Simulation summary

Ti₆CN₅ (space group C2/m) was studied in r²SCAN, where its calculated density equals 5.33 g cm⁻³, its E_hull (compound itself excluded from the hull) equals -6 meV/atom, its crystal binding energy relative to isolated atoms equals 6.78 eV atom⁻¹ and its electronic density of states at the Fermi level N(E_F) equals 0.34 per eV per atom.

A (202̄1)-oriented surface of thorium cobalt silicide (ThCo₃Si₂) (space group P6/mmm) was studied in r²SCAN, where its WF equals 3.90 eV.

Within HSE, ordered Ba₀.₅Ca₀.₅Ga₂O₄ (space group Imm2) is found to have a theoretical E_g^dir of 4.89 eV.

A (001)-oriented surface of rubidium platinum germanide (RbPt₅Ge₂) (space group P4/mmm) was studied in r²SCAN, where its E_surf equals 0.34 J/m^2.

Within r2SCAN+rVV10, the (10-1) surface of BiAu3(NO2)4(NO3)16 (space group P-1) is found to have an E_surf of 0.25 J/m^2.

Within r²SCAN, Sr9Ge5 (space group P63/m) is found to have a V/N of 33.1 Å^3/atom.

gallium tin oxide (Ga₄SnO₈) (space group C2/m) was studied in r2SCAN for the defects, against the other code's G0W0 band edges, where its p-type pinning level above the G0W0 valence band edge equals 2.74 eV and its n-type doping limit below the G0W0 CBM equals 0.31 eV.

The (112) surface of Mn6AlGe (space group P4/mmm) was studied in r²SCAN, where its H₂ adsorption energy ΔE_ads in the molecular state from r2SCAN equals -0.08 eV.

calcium yttrium oxide (CaY₂O) (space group R3̄m) was studied in r²SCAN, where its minimum site-exchange energy of two unlike atoms equals 0.26 eV.

Within r²SCAN, C4H4N8 (space group P21/c) is found to have a K_0 of 12 GPa.

Within r2SCAN+rVV10, intermetallic Ta₅Mo (space group P4/mmm) is found to have a ΔH_f of -0.07 eV atom⁻¹.

Within r²SCAN, zinc cyanamide (space group I4̄2d) is found to have a V/N of 13.1 Å^3/atom. When ZnCN2 (I-42d) is measured, the volume is 13.16 Å³/atom (293 K, diffraction).

Within r²SCAN, strontium copper titanium oxide (Sr₇Cu₁₆TiO₂₄) (space group Cm) is found to have a shear modulus of elasticity of 43 GPa and an elastic modulus of 114 GPa.

tin sulfide (Sn₃S₄) (space group C2/m) was studied in r2SCAN+rVV10, where its shear modulus of elasticity equals 21 GPa and its elastic modulus equals 54 GPa.

Mg3NF3 (space group Pm-3m) was studied in HSE, where its theoretical E_g^dir equals 5.33 eV, its calculated density equals 3.20 g cm⁻³ and its E_hull (compound itself excluded from the hull) equals -11 meV/atom. In the lab, it shows a density of 3.18 g/cm³ (cubic, X-ray density, powder X-ray diffraction).

Within r²SCAN, intermetallic Ca₆Ag₂Hg (space group Immm) is found to have a K_0 of 28 GPa.

SrCaMgTeO₆ (space group Pc) was studied in r²SCAN, where its ΔH_f equals -2.54 eV atom⁻¹.

Cobalt in an interstitial position in ordered ZnTe₀.₅Se₀.₅ (space group P4̄m2) was studied in r2SCAN+rVV10, where its volume change on inserting one Co atom equals 9.0 Å3 and its Δμ_tot of the cell upon incorporation of a single Co atom equals 2.04 Bohr magnetons.

a Ba₂CuO₂Cl(101̄7) slab (space group R3̄m) was studied in r2SCAN+rVV10, where its E_surf equals 0.58 J/m^2.

Ag2BeSnTe4 (space group I-42m) was studied in r2SCAN+rVV10, where its calculated density equals 5.95 g cm⁻³, its E_hull (compound itself excluded from the hull) equals 59 meV/atom, its crystal binding energy relative to isolated atoms equals 3.14 eV atom⁻¹ and its electronic density of states at the Fermi level N(E_F) equals 0.06 per eV per atom.

HfHS (space group R3̄m) was studied in r2SCAN+rVV10, where its total magnetic moment per atom equals 0.00 Bohr magnetons per atom.

Within r²SCAN, intermetallic Ru₃Ir₅ (space group I4̄m2) is found to have an elongation of the crystal's equilibrium form of 1, a degree of flatness of the equilibrium particle shape of 1.008, an average surface energy of the equilibrium crystal shape of 2.82 J/m^2, an energy of formation of a 5 nm nanocrystal of 0.283 eV atom⁻¹ and an equilibrium crystal shape (ECS) sphericity Ψ of 0.92.

Within r²SCAN, barium niobium oxide (Ba₃Nb₄O₁₃) (space group C2/c) is found to have a K_0 of 42 GPa.

a bismuth oxyselenide(001) slab (space group I4/mmm) was studied in band alignment in G0W0 (on r2SCAN's bands) (remark: about 1.1 eV less on a face of like energy), where its ionization energy (G0W0) equals 6.11 eV, its G0W0 electron affinity equals 4.87 eV and its hole driving force for water oxidation (G0W0, pH 7) equals 0.85 eV. In experiments on Bi2O2Se (I4/mmm), the ionisation energy is 5.1 eV (n-type, valence band level).

The (010) surface of stibioclaudetite (SbAsO3) (space group P21/c) was studied in band alignment (HSE06, as a correction to r2SCAN+rVV10), where its HSE06 driving force for photocatalytic H₂ evolution at pH 7 equals 2.28 eV, its depth of the valence band edge below the water oxidation level at pH 7 with the HSE06 hybrid functional equals 0.96 eV and its minimum HSE06 band-edge margin of the lowest-energy surface for straddling the water redox potentials at neutral pH equals 0.96 eV.

Within r²SCAN, an intermetallic Mg₃Ag₄Sn(100) slab (space group P4/mmm) is found to have an E_surf of 0.78 J/m^2.

Within r²SCAN, BaAl3Sn (space group I4mm) is found to have a K_0 of 50 GPa.

The (112) surface of ScIrAl (space group Pnma) was studied in r²SCAN, where its WF equals 3.94 eV.

Within r²SCAN, gadolinium tungsten oxide (Gd₂W₄O₁₅) (space group P2₁/c) is found to have a calculated density of 6.24 g cm⁻³, an E_hull (compound itself excluded from the hull) of 24 meV/atom and a crystal binding energy relative to isolated atoms of 6.64 eV atom⁻¹.

Within BEEF-vdW, on RPBE's structures, the (210) surface of ScPtGa (space group Pnma) is found to have an energy of adsorption E_ad of hydrogen at the BEEF-vdW level of -0.33 eV, a BEEF-vdW adsorption energy of CH₃ of 0.55 eV and a BEEF-vdW adsorption energy difference E_ads(H) − E_ads(CH₃) of -0.88 eV.

ordered GeSe₀.₈₇₅S₀.₁₂₅ (space group P1̄) was studied in r2SCAN+D4, where its calculated density equals 5.12 g cm⁻³ and its E_hull (compound itself excluded from the hull) equals 20 meV/atom.

Within r2SCAN+rVV10, a (101)-oriented surface of scandium telluride (ScTe₂) (space group Pnma) is found to have a VBM depth below vacuum of 5.13 eV.